{"compound": "SnGe5P6", "space_group": "Cm", "system": "at 6 GPa", "method": "r2SCAN+D3(BJ)", "remark": "without LO-TO splitting", "highest phonon wavenumber at q = 0 (without LO–TO splitting) [cm⁻¹]": 406}
{"compound": "CaCl6Cs2Ge", "space_group": "Fm-3m", "method": "PET-MAD-S 1.6 (machine-learned potential)", "remark": "without LO-TO splitting", "highest phonon wavenumber at q = 0 (without LO–TO splitting) [cm⁻¹]": 270}
{"compound": "CaFeMnP2", "space_group": "I-4m2", "method": "r2SCAN", "remark": "without LO-TO splitting", "highest phonon wavenumber at q = 0 (without LO–TO splitting) [cm⁻¹]": 436}
{"compound": "Pd7Sb", "space_group": "Fm-3m", "method": "SOGGA", "remark": "without LO-TO splitting", "highest phonon wavenumber at q = 0 (without LO–TO splitting) [cm⁻¹]": 233}
{"compound": "MgAcSiBr", "space_group": "R-3m", "system": "on the lattice of MgAcGeBr", "method": "r2SCAN+D3(BJ)", "remark": "without LO-TO splitting", "highest phonon wavenumber at q = 0 (without LO–TO splitting) [cm⁻¹]": 329}
{"compound": "rock-salt lithium chloride", "space_group": "Fm-3m", "method": "PBEsol", "remark": "without LO-TO splitting", "highest phonon wavenumber at q = 0 (without LO–TO splitting) [cm⁻¹]": 207, "expt.": "LiCl (Fm-3m): highest zone-centre phonon 201 cm⁻¹ (film, far-infrared transmission)"}
{"compound": "RhV", "space_group": "P4/mmm", "method": "PBEsol", "remark": "without LO-TO splitting", "highest phonon wavenumber at q = 0 (without LO–TO splitting) [cm⁻¹]": 256}
{"compound": "Mg3PbSeTe3", "space_group": "Pmm2", "method": "r2SCAN", "remark": "without LO-TO splitting", "highest phonon wavenumber at q = 0 (without LO–TO splitting) [cm⁻¹]": 270}
{"compound": "CoCuNiTa", "space_group": "Pmmm", "method": "PBEsol", "remark": "without LO-TO splitting", "highest phonon wavenumber at q = 0 (without LO–TO splitting) [cm⁻¹]": 249}
{"compound": "AsBaO8PZr", "space_group": "Cm", "system": "-1.6% biaxial strain parallel to (001)", "method": "PBEsol", "remark": "without LO-TO splitting", "highest phonon wavenumber at q = 0 (without LO–TO splitting) [cm⁻¹]": 1126}
{"compound": "Pb3Se2Sn3Te4", "space_group": "C2/m", "system": "-3% biaxial strain parallel to (010)", "method": "PBEsol", "remark": "doubtful: differences from other cells or methods may come from unequal k-meshes, smearings or other settings; without LO-TO splitting", "highest phonon wavenumber at q = 0 (without LO–TO splitting) [cm⁻¹]": 136}
{"compound": "InGaP2", "space_group": "Cmmm", "system": "at 3 GPa", "method": "PBEsol", "remark": "without LO-TO splitting", "highest phonon wavenumber at q = 0 (without LO–TO splitting) [cm⁻¹]": 395, "expt.": "InGaP2 (alloy, F-43m) at ambient pressure: highest zone-centre phonon 372 cm⁻¹ (infrared transmission)"}
{"compound": "AlAsGa2P2", "space_group": "Imm2", "method": "PBEsol", "remark": "without LO-TO splitting", "highest phonon wavenumber at q = 0 (without LO–TO splitting) [cm⁻¹]": 428}
{"compound": "Fe2PSiSr", "space_group": "I4mm", "method": "PBEsol", "remark": "without LO-TO splitting", "highest phonon wavenumber at q = 0 (without LO–TO splitting) [cm⁻¹]": 428}
{"compound": "Ag2BaS2SnTe2", "space_group": "C2", "method": "PBEsol", "remark": "without LO-TO splitting", "highest phonon wavenumber at q = 0 (without LO–TO splitting) [cm⁻¹]": 329}
{"compound": "BiCo4In4Sb3", "space_group": "P-43m", "system": "under uniaxial strain of +2% in the [110] direction, other dimensions fixed", "method": "PBEsol", "remark": "without LO-TO splitting", "highest phonon wavenumber at q = 0 (without LO–TO splitting) [cm⁻¹]": 193}